Computed values

SnZn11Te8Se4 (P1, no. 1)
functional: HSE06
calculated E_gap: 1.46 eV

V2Ba2O7 (P-1, no. 2)
functional: HSE06
calculated E_gap: 5.15 eV
experiment: band gap 3.09 eV (powder, UV-visible absorption edge)

ThSi2N2 (P-3m1, no. 164)
functional: r²SCAN+D4
calculated E_gap: 0.00 eV

Zr6AlLiI12 (R-3, no. 148)
functional: HSE06
calculated E_gap: 0.46 eV

PbInMg14 (P4/mmm, no. 123)
functional: r²SCAN
calculated E_gap: 0.00 eV

SrGe4O9 (P321, no. 150)
functional: HSE06
calculated E_gap: 5.21 eV

SnTiHf2O8 (P2, no. 3)
functional: HSE06
calculated E_gap: 5.01 eV

Na2Li2Ru7Ga2Al6 (I4/mmm)
functional: HSE06
calculated E_gap: 0.00 eV